First-principles data

According to r²SCAN, As4LaLu3 in Cmmm has an average DOS within approximately ±0.2 eV of the Fermi level of 0.073 states/eV per atom.
According to GGA-PBEsol, Nb2NiW3 in C2 (8 GPa) has an average DOS within approximately ±0.2 eV of the Fermi level of 0.948 states/eV per atom.
At the PBE0@PBE level, a sheet of Pt3S2Se2Te2 (under an in-plane biaxial strain of -1%) shows a theoretical band gap of 1.70 eV.
According to r2SCAN+D3(BJ), CrIrTe in Cmcm (at 4 GPa) has an incompressibility of 93 GPa.
According to r²SCAN, ordered Cs0.5Rb0.5NaSe0.5S0.5 in Amm2 has an electron effective mass of 0.28 m0.
At the mBEEF level, MgNiPt2 in P4/mmm (collinear AFM, moments changing sign from one (100) plane to the next) (remark: doubtful: it includes the strain energy of another functional's geometry) shows a ΔE relative to the ferromagnetic (FM) start of 32.42 meV per Ni atom.
According to MACE-MPA-0 (machine-learned potential), La2O6PbSr in R-3 has a volume per atom of 17.3 Å3/atom.
According to HSE06+D3, C6H14Fe2N4O4Te2 in P-1 has a density of 2.488 g/cc, a mean nearest-neighbour distance of 1.210 Å, a lattice parameter a of 5.428 Å, a lattice parameter b of 7.570 Å, a lattice constant c of 9.558 Å and an average distance from the Te site to the atoms in its nearest-neighbour shell of 2.149 Å.
At the DFT-LDA level, AlFe3Mg2 in R-3m shows a magnetic moment of 0.74 Bohr magnetons per atom.
At the SevenNet-0 (machine-learned potential) level, Mn5Ni in Amm2 ([010] axis strained uniaxially by +3%) shows a volume per atom of 11.1 Å3/atom.
According to GGA-PBEsol, CuHfPd2 in Pmmn has a volume per atom of 15.0 Å3/atom.
According to GGA-PBEsol, Al2Fe3 in Fdd2 (ε_biax = -2.4% in the (010) plane, all other strains zero) has an average DOS within approximately ±0.2 eV of the Fermi level of 0.813 states/eV per atom, a spin polarization near the Fermi level of -28.30 %, a highest spin moment of any atom of 1.932 Bohr magnetons and a mean in-plane normal stress in the tension-positive convention of -9.768 GPa.
According to DFT-LDA, Pd2Ru3Ta3 in Pmmm (-2.25% (100) biaxial strain) has an average DOS within approximately ±0.2 eV of the Fermi level of 0.745 states/eV per atom.
According to HSE06+D3(BJ), O3Sb2 in P21/m (6 GPa) has a theoretical band gap of 3.19 eV. In experiments on O3Sb2 (phase not stated) at ambient pressure, the band gap is 4.2 eV.
At the GGA-PBEsol level, GeNi in P63/mmc shows a volume per atom of 13.6 Å3/atom. In the lab, GeNi (Pnma) shows a volume of 13.40 Å³/atom (diffraction).
At the MACE-MPA-0 (machine-learned potential) level, InPtSi in P4/nmm ([110] axis strained uniaxially by +1.5%) shows an E_strain of 0.897 meV per atom and a σ_uniaxial (tensile > 0) of 1.013 GPa.
At the GGA-PBEsol level, As3B2In2P in Cm shows a volume per atom of 19.4 Å3/atom.
According to GGA-PBEsol, F6IrMg in R-3 has a formation energy from the elements of -2.22 eV per atom.
At the RS-DDH level, C3H3ClN2O3 in P21/m shows a theoretical minimum direct band gap of 6.224 eV.
At the DFT-LDA level, delafossite AgInO2 in R-3m shows a volume per atom of 14.1 Å3/atom. In the lab, it shows a volume of 14.63 Å³/atom (diffraction).
According to SevenNet-l3i5+D3(BJ) (machine-learned potential), Ca6F6O2S in P-31m has an elastic constant C44 of 50.71 GPa and a Poisson's ratio from the Hill-averaged bulk and shear moduli of 0.264.
At the r2SCAN+D3(BJ) level, BiHf4Pd4Sb3 in Fmm2 shows a volume per atom of 22.4 Å3/atom.
According to GGA-PBEsol, Al3Hf3NiPt2 in P-62m ([0001] axis strained uniaxially by +1.6%) has a volume per atom of 16.6 Å3/atom.
At the HISS level, Nb5W2 in R-3m (lattice fixed to that of V5W2) shows an average DOS within approximately ±0.2 eV of the Fermi level of 0.607 states/eV per atom.
According to HSE06+D3, CSe2 in Cmce has a lattice parameter a of 6.983 Å, a lattice parameter b of 5.968 Å, a lattice constant c of 9.489 Å, a density of 2.855 g/cc and a mean nearest-neighbour distance of 1.688 Å.
At the GW (G0W0 from HSE06) level, Ge2SbScTe5 in P3m1 shows a theoretical minimum direct band gap of 0.690 eV.
According to r2SCAN+D3(BJ), BaCuFSe in P4/nmm (lattice fixed to that of BaCuTeF) has a theoretical band gap of 1.55 eV. In experiments on unstrained BaCuFSe (P4/nmm), the optical gap is 3.0 eV (at about 300 K).
According to rSCAN, Bi2O6PdSr in R3 has a formation energy from the elements of -1.40 eV per atom.
According to GGA-PBEsol, Al2CSi in R-3m has an average DOS within approximately ±0.2 eV of the Fermi level of 0.189 states/eV per atom, an average v_F of 10.88 10⁵ m/s, a G_H of 44.91 GPa, a modulus of elasticity (Hill average) of 120.1 GPa, an elastic constant C11 of 249.1 GPa and an elastic constant C12 of 45.26 GPa.
According to r²SCAN, Al5Co2Ir2Rh in P4/mmm has an elastic constant C13 of 140.4 GPa, an elastic constant C33 of 361.8 GPa, an elastic constant C44 of 142.8 GPa, a highest spin moment of any atom of 0.615 Bohr magnetons, a Poisson's ratio from the Hill-averaged bulk and shear moduli of 0.248 and a polycrystalline longitudinal sound velocity of 6.335 km s⁻¹.
At the MACE-MPA-0+D3(BJ) (machine-learned potential) level, InGaAl4Sb4P2 in Cm shows a formation energy from the elements of -0.15 eV per atom.
At the GGA-PBEsol level, rock-salt OZn ([001] axis strained uniaxially by -0.75%) shows an E_strain of 0.332 meV per atom and a σ_uniaxial (tensile > 0) of -1.129 GPa.